Computed values

[PBEsol] HfSnS4 (P21/m): atomic volume = 20 Å^3/atom
[optB88-vdW] LiNb2O5 (Cmmm): atomic volume = 12 Å^3/atom
[r2SCAN+D3(BJ)-ATM] Hf2ZrS6 (C2/m), (001) in-plane biaxial strain of -4.5%: atomic volume = 22 Å^3/atom
[PBE] BeZnSeTe (P3m1), -0.75% biaxial strain in the (0001) plane: atomic volume = 23 Å^3/atom
[MACE-MPA-0 (machine-learned potential)] Ga3N2Sb (P3m1): atomic volume = 17 Å^3/atom
[PBEsol] K2CuSbBr6 (Fm-3m): atomic volume = 31 Å^3/atom
[PBE] Na2Pt (P63/mmc): atomic volume = 22 Å^3/atom
[MACE-MPA-0 (machine-learned potential)] 3C-SiC (F-43m), (001) in-plane biaxial strain of +1.5%: atomic volume = 11 Å^3/atom [experiment: unstrained SiC (F-43m): volume 10.35 Å³/atom (diffraction)]